Computed values

cuprostibite (dicopper antimonide), -1% uniaxial deformation along [110]
functional: AM05
mean atomic volume: 15.7 Å³ per atom
observed: unstrained Cu2Sb (P4/nmm): volume 16.28 Å³/atom (diffraction)

Ag4VO4 (No. 82), (100) in-plane biaxial strain of +0.5%
functional: PBE
mean atomic volume: 15.6 Å³ per atom